First-principles data

crystal  symmetry  case  functional  remark  result  experiment
V3TaGe2C2  No. 156  -  WC  -  density of states N(E) averaged over approximately E_F ± 0.2 eV 0.548 states/eV per atom  -
AgAl  Pnma  -  vdW-DF  -  density of states N(E) averaged over approximately E_F ± 0.2 eV 0.274 states/eV per atom  -
CdPdInBa  No. 160  -  HSEsol  -  density of states N(E) averaged over approximately E_F ± 0.2 eV 0.531 states/eV per atom; mean Fermi speed 5.384 10⁵ m/s; isotropic shear modulus μ (Hill approximation) 20.03 GPa; aggregate Young's modulus Y (VRH) 52.27 GPa; elastic stiffness c11 95.35 GPa; elastic stiffness c12 51.91 GPa  -
RuWCN  I41md  on the lattice of TiWCN  r2SCAN+SOC  -  density of states N(E) averaged over approximately E_F ± 0.2 eV 0.848 states/eV per atom  -
WIr3O8  No. 71  -  vdW-DF2  -  magnetization M 0.0 μ_B/atom  -
IrSbP  No. 14  +3% (001) biaxial strain, out-of-plane dimension fixed  SevenNet-0 (machine-learned potential)  -  total energy per atom referenced to zero strain 28.95 meV atom⁻¹; mean in-plane stress σ_∥ (positive = tensile) 7.366 GPa  -
AlCu2Y  No. 166  -  HSEsol  -  theoretical energy band gap 0.0 eV  -
AsSeF  No. 11  -  r2SCAN+D3(BJ)  without LO-TO splitting  maximum zone-center phonon frequency (no LO-TO splitting) 591 cm-1  -
K2HfBr6  C2/m  -  r2SCAN  -  ε_s 8  -
Ga2InAs3  No. 20  -  SOGGA11-X  -  theoretical energy band gap 2.3 eV  -
Hf2N2Se  No. 194  -  PBEsol  -  Debye temperature derived from elastic moduli 372.7 K  -
Ga2SeTe2  No. 9  biaxial ε_∥ = -0.5%, (010) plane  GW (G0W0 from r2SCAN)  -  theoretical energy band gap 2.2 eV  unstrained Ga2SeTe2 (defect zincblende, vacancies without long-range order, F-43m): band gap 1.27 eV (optical transmission and reflectance)
GeAsSe  C2/m  -  MACE-MPA-0+D3(BJ) (machine-learned potential)  -  average volume per atom 24 Å^3/atom  GeAsSe (Pnna): volume 24.94 Å³/atom (diffraction)
CdAs2PbO6  No. 146  -  r2SCAN  -  ε_s 8  -
ScK2CsP2O8  No. 164  -  HSEsol  -  theoretical smallest direct gap 6.389 eV  -
ordered Sn0.25Ge0.75O  No. 6  -  evGW0@PBEsol  -  theoretical smallest direct gap 2.361 eV  -